First-principles data

Q: What does SG4 give for Fr2RbH3 in I4/mmm (-1% biaxial strain in the (100) plane) (remark: without LO-TO splitting)?
A: The highest phonon wavenumber at q = 0 (without LO–TO splitting) is 636 cm⁻¹.

Task: estimate the hybrid DFT (HSE06) result for cubic Pt-Au compound Pt$_{7}$Au in Fm$\bar{3}$m, No. 225 (remark: without LO-TO splitting).
Answer: highest phonon wavenumber at q = 0 (without LO–TO splitting) 198 cm⁻¹

Task: estimate the DFT (r2SCAN) result for V3Fe in Pm-3n (-0.75% biaxial strain in the (001) plane) (remark: without LO-TO splitting).
Answer: highest phonon wavenumber at q = 0 (without LO–TO splitting) 374 cm⁻¹

Task: estimate the PET-OMat-S (machine-learned potential) result for hexagonal Hf-Ti-Al compound HfTiAl$_{6}$ in P$\bar{6}$m2, No. 187 (remark: without LO-TO splitting).
Answer: highest phonon wavenumber at q = 0 (without LO–TO splitting) 330 cm⁻¹

Task: estimate the DFT (r2SCAN) result for TlCu3O2 in P2 (remark: without LO-TO splitting).
Answer: highest phonon wavenumber at q = 0 (without LO–TO splitting) 732 cm⁻¹

Task: estimate the DFT (PBEsol) result for tetragonal Y-Zr-Ni compound YZr$_{2}$Ni in P4mm, No. 99 (remark: without LO-TO splitting).
Answer: highest phonon wavenumber at q = 0 (without LO–TO splitting) 193 cm⁻¹

Task: estimate the GFN1-xTB (tight binding) result for open-framework Si (Si24) in Cmcm (+1% biaxial strain in the (010) plane) (remark: without LO-TO splitting).
Answer: highest phonon wavenumber at q = 0 (without LO–TO splitting) 466 cm⁻¹
Measurements on unstrained Si (diamond, Fd-3m) find a highest zone-centre phonon of 519.5 cm⁻¹ (Raman).

Q: What does hybrid DFT (HSE06) give for orthorhombic Sc-Pt-Al compound Sc$_{3}$Pt$_{2}$Al in Immm, No. 71 ((001) biaxial strain, ε = -2%) (remark: without LO-TO splitting)?
A: The highest phonon wavenumber at q = 0 (without LO–TO splitting) is 386 cm⁻¹.

Task: estimate the DFT (PBEsol) result for orthorhombic YNaSSe in Cmm2, No. 35 (at the lattice parameters of YAgSSe) (remark: without LO-TO splitting).
Answer: highest phonon wavenumber at q = 0 (without LO–TO splitting) 410 cm⁻¹

Task: estimate the hybrid DFT (HSE06) result for MAX-phase Zr$_{2}$InN (uniaxial strain ε = -0.75% along [0001]) (remark: without LO-TO splitting).
Answer: highest phonon wavenumber at q = 0 (without LO–TO splitting) 529 cm⁻¹

Q: What does DFT (r2SCAN) give for rhombohedral K$_{5}$AuAs$_{2}$ (potassium gold arsenide) in R$\bar{3}$m, No. 166 (remark: without LO-TO splitting)?
A: The highest phonon wavenumber at q = 0 (without LO–TO splitting) is 193 cm⁻¹.

Task: estimate the DFT (PBEsol) result for monoclinic K$_{4}$AuI$_{2}$Cl in P2/m, No. 10 (remark: without LO-TO splitting).
Answer: highest phonon wavenumber at q = 0 (without LO–TO splitting) 139 cm⁻¹

Q: What does MACE-MPA-0 (machine-learned potential) give for orthorhombic Li$_{3}$TaSe$_{2}$Te$_{2}$ in Cmm2, No. 35 (remark: without LO-TO splitting)?
A: The highest phonon wavenumber at q = 0 (without LO–TO splitting) is 347 cm⁻¹.

Task: estimate the GFN1-xTB (tight binding) result for WSSe in P-6m2 (remark: doubtful: it relaxed to a cell whose proportions differ from the given one's by over 8%; without LO-TO splitting).
Answer: highest phonon wavenumber at q = 0 (without LO–TO splitting) 439 cm⁻¹
As measured, WSSe (P3m1) has a highest zone-centre phonon of 422 cm⁻¹ (film, 1 layer, 10 K, Raman).

Q: What does CAM-B3LYP give for rhombohedral CsRb$_{2}$AsF$_{6}$ in R3, No. 146 (at the lattice parameters of CsRb$_{2}$SbF$_{6}$) (remark: without LO-TO splitting)?
A: The highest phonon wavenumber at q = 0 (without LO–TO splitting) is 522 cm⁻¹.

Q: What does DFT (PBEsol) give for rhombohedral InHCl$_{2}$ in R$\bar{3}$m, No. 166 (remark: without LO-TO splitting)?
A: The highest phonon wavenumber at q = 0 (without LO–TO splitting) is 836 cm⁻¹.

Task: estimate the DFT (PBEsol) result for L12 Ni$_{3}$Ge in Pm$\bar{3}$m, No. 221 (uniaxial strain ε = -0.8% along [111]) (remark: without LO-TO splitting).
Answer: highest phonon wavenumber at q = 0 (without LO–TO splitting) 303 cm⁻¹

Task: estimate the DFT (PBEsol) result for cubic Mo-Ir compound Mo$_{3}$Ir in Pm$\bar{3}$n, No. 223 (at 5 gigapascals) (remark: without LO-TO splitting).
Answer: highest phonon wavenumber at q = 0 (without LO–TO splitting) 298 cm⁻¹

Q: What does r2SCAN+D3(BJ) give for Sb4Se3 in Pnma (remark: without LO-TO splitting)?
A: The highest phonon wavenumber at q = 0 (without LO–TO splitting) is 222 cm⁻¹.

Q: What does DFT (PBEsol) give for chalcopyrite zinc tin nitride in I$\bar{4}$2d, No. 122 (remark: without LO-TO splitting)?
A: The highest phonon wavenumber at q = 0 (without LO–TO splitting) is 640 cm⁻¹.

Task: estimate the MACE-MPA-0+D3(BJ) (machine-learned potential) result for rhombohedral Sb$_{2}$Se$_{2}$Te in R$\bar{3}$m, No. 166 (remark: without LO-TO splitting).
Answer: highest phonon wavenumber at q = 0 (without LO–TO splitting) 199 cm⁻¹

Q: What does DFT (PBEsol) give for Ta3GaC in Cmcm (remark: without LO-TO splitting)?
A: The highest phonon wavenumber at q = 0 (without LO–TO splitting) is 730 cm⁻¹.

Task: estimate the PET-OMat-S (machine-learned potential) result for Ga5PAs3Sb in Imm2 (remark: without LO-TO splitting).
Answer: highest phonon wavenumber at q = 0 (without LO–TO splitting) 323 cm⁻¹

Task: estimate the DFT (PBEsol) result for cubic Mg$_{3}$InN (magnesium indium nitride) in Pm$\bar{3}$m, No. 221 (remark: without LO-TO splitting).
Answer: highest phonon wavenumber at q = 0 (without LO–TO splitting) 432 cm⁻¹

Q: What does PET-OMat-S+D3(BJ) (machine-learned potential) give for rhombohedral MgGa$_{2}$Se$_{4}$ (magnesium gallium selenide) in R$\bar{3}$m, No. 166 (remark: without LO-TO splitting)?
A: The highest phonon wavenumber at q = 0 (without LO–TO splitting) is 314 cm⁻¹.

Q: What does PET-OMat-S (machine-learned potential) give for w-boron nitride in P6$_{3}$mc, No. 186 (strained +1.5% in shear between [11$\bar{2}$0] and [1$\bar{1}$00]) (remark: without LO-TO splitting)?
A: The highest phonon wavenumber at q = 0 (without LO–TO splitting) is 1113 cm⁻¹.
Experimentally, unstrained BN (hexagonal, AA' stacking, P63/mmc) has a highest zone-centre phonon of 1366 cm⁻¹ (Raman spectroscopy).

Task: estimate the PET-OMAD-S (machine-learned potential) result for cubic Cu-Pd-In compound CuPd$_{2}$In in Fm$\bar{3}$m, No. 225 (remark: without LO-TO splitting).
Answer: highest phonon wavenumber at q = 0 (without LO–TO splitting) 191 cm⁻¹

Q: What does DFT (r2SCAN) give for cubic Zr-Cu-In compound ZrCuIn in F$\bar{4}$3m, No. 216 (remark: without LO-TO splitting)?
A: The highest phonon wavenumber at q = 0 (without LO–TO splitting) is 213 cm⁻¹.

Q: What does DFT (PBEsol) give for trigonal InAl$_{2}$PN$_{2}$ in P3m1, No. 156 (remark: without LO-TO splitting)?
A: The highest phonon wavenumber at q = 0 (without LO–TO splitting) is 722 cm⁻¹.

Task: estimate the PET-OMAD-S (machine-learned potential) result for Zr2S in P63/mmc (remark: without LO-TO splitting).
Answer: highest phonon wavenumber at q = 0 (without LO–TO splitting) 323 cm⁻¹

Task: estimate the DFT (PBEsol) result for YScN2 in P3m1 (remark: without LO-TO splitting).
Answer: highest phonon wavenumber at q = 0 (without LO–TO splitting) 600 cm⁻¹

Task: estimate the DFT (PBEsol) result for tetragonal Ru-Co-Al compound RuCo$_{2}$Al$_{3}$ in P4/mmm, No. 123 (remark: without LO-TO splitting).
Answer: highest phonon wavenumber at q = 0 (without LO–TO splitting) 415 cm⁻¹